DFT results

Within DFT (r2SCAN), hexagonal AlKSn [P-6m2, No. 187] is found to have a net spin moment of 0.00 μ_B/atom.
monoclinic Cl2I3Sc [C2/c, No. 15] was studied in r2SCAN+rVV10, where its theoretical E_g equals 1.53 eV.
tetragonal ordered Hf0.5Ti0.5Ir3 [P4/mmm, No. 123] was studied in DFT (PBEsol), where its electrical resistivity at 300 K equals 12.5 μΩ cm.
Within DFT (r2SCAN), orthorhombic BaBi2S4 [Pnma, No. 62] is found to have a net spin moment of 0.00 μ_B/atom.
Within DD-r2SCANH with spin-orbit coupling, elpasolite BiCl6Cs2Na is found to have a theoretical E_g of 5.17 eV. In experiments on it, the optical gap is 3.42 eV (UV-vis absorption).
NaTmTi2O6 [Pmn21] was studied in r2SCAN+rVV10, where its cell volume per atom equals 10.7 A^3/atom.
Li6Mg2Si3 [Immm] was studied in DFT (r2SCAN), where its cell volume per atom equals 16.5 A^3/atom.
Within DFT (r2SCAN), cubic Be2LiPd [F-43m, No. 216] is found to have a formation energy per atom of -0.17 eV per atom.